DFT results

According to hybrid DFT (HSE06), O5TeW (space group P2_1, No. 4) has a calculated direct band gap of 3.52 eV.
At the hybrid DFT (HSE06) level, BiCH3Cl2 (space group Cm, No. 8) shows a calculated direct band gap of 3.76 eV.
At the hybrid DFT (HSE06) level, Nb3As2Se5 (space group I4mm) shows a calculated direct band gap of 1.43 eV, a volumetric mass density of 7.29 g cm⁻³ and an energy relative to competing phases of 51 meV atom⁻¹.
At the DFT (r2SCAN) level, B2CdO6Ti (space group P312, No. 149) shows a calculated direct band gap of 3.34 eV.
At the hybrid DFT (HSE06) level, α-sodium aluminium hydride shows a calculated direct band gap of 5.97 eV.
At the hybrid DFT (HSE06) level, corundum-type Mg4Ta2O9 (space group P-3c1) shows a calculated direct band gap of 5.98 eV.
At the DFT (r2SCAN) level, N2SeZr2 (space group P6_3/mmc, No. 194) shows a calculated direct band gap of 1.87 eV.
According to DFT (r2SCAN), Pb3MgNb2O9 (PMN) (space group C2/m, No. 12) has a calculated direct band gap of 2.76 eV. As measured, Pb3MgNb2O9 (alloy, Pm-3m) has a band gap of 3.41 eV (spectroscopic ellipsometry).
At the hybrid DFT (HSE06) level, Suzuki-type Br8Li6Mg shows a calculated direct band gap of 5.96 eV.
At the r2SCAN+rVV10 level, NaCu2TaSe4 (space group P-42m) shows a calculated direct band gap of 2.14 eV.
At the hybrid DFT (HSE06) level, BaO6PbTi2 (space group R3m, No. 160) shows a calculated direct band gap of 3.98 eV.
According to hybrid DFT (HSE06), MnRbSb (space group P4/nmm, No. 129) has a calculated direct band gap of 1.69 eV.
According to hybrid DFT (HSE06), Al2S2Se (space group Cc, No. 9) has a calculated direct band gap of 3.21 eV.
At the hybrid DFT (HSE06) level, In5KS8 (space group C2/m, No. 12) shows a calculated direct band gap of 2.40 eV.
According to hybrid DFT (HSE06), Rb4Ag2CdTe4 (space group Amm2) has a calculated direct band gap of 1.43 eV and a calculated energy gap including spin-orbit interaction of 1.17 eV.
According to hybrid DFT (HSE06), Tl2MnVI6 (space group Fm-3m) has a calculated direct band gap of 2.49 eV.
According to hybrid DFT (HSE06), Li3YBi2 (space group P-3m1) has a calculated direct band gap of 1.11 eV.
At the DFT (r2SCAN) level, BeO2Pb (space group C222_1, No. 20) shows a calculated direct band gap of 2.57 eV.
According to hybrid DFT (HSE06), RbNa2Ag3As2 (space group R-3m) has a calculated direct band gap of 1.03 eV.
At the hybrid DFT (HSE06) level, CaP2Pb2 (space group P6_3/mmc, No. 194) shows a calculated direct band gap of 0.81 eV.
According to hybrid DFT (HSE06), Au3K3Sb2 (space group R-3m, No. 166) has a calculated direct band gap of 1.42 eV.
According to hybrid DFT (HSE06), NaGeSbTe3 (space group P3m1) has a calculated direct band gap of 1.36 eV.
At the DFT (PBEsol) level, AsLiSnTe (space group Pca2_1, No. 29) shows a calculated direct band gap of 0.87 eV.
At the r2SCAN+rVV10 level, GaNbO6Sr2 (space group I4/m, No. 87) shows a calculated direct band gap of 3.92 eV. As measured, it has a band gap of 3.8 eV (powder, diffuse reflectance).
At the hybrid DFT (HSE06) level, FITl (space group C2/m, No. 12) shows a calculated direct band gap of 3.15 eV.
According to DFT (r2SCAN), BeO6PV (space group P1, No. 1) has a calculated direct band gap of 3.51 eV.
According to hybrid DFT (HSE06), P3Rb3S8Sn (space group Cmcm, No. 63) has a calculated direct band gap of 2.41 eV.
According to hybrid DFT (HSE06), LuBi3O6 (space group R3) has a calculated direct band gap of 3.39 eV.
At the hybrid DFT (HSE06) level, N2WZn (space group P6_3/mmc, No. 194) shows a calculated direct band gap of 2.20 eV and a volumetric mass density of 11.66 g cm⁻³.
According to hybrid DFT (HSE06), CsHoTe3Zn (space group Cmcm, No. 63) (remark: 4f levels left out) has a calculated direct band gap of 2.11 eV. In experiments on CsHoTe3Zn (Cmcm), the band gap is 2.12 eV (orthorhombic, approximate).
At the hybrid DFT (HSE06) level, CsNaTe3Th (space group Cmcm, No. 63) shows a calculated direct band gap of 2.46 eV.
According to hybrid DFT (HSE06), RbCl3 (space group R-3m) has a calculated direct band gap of 3.99 eV.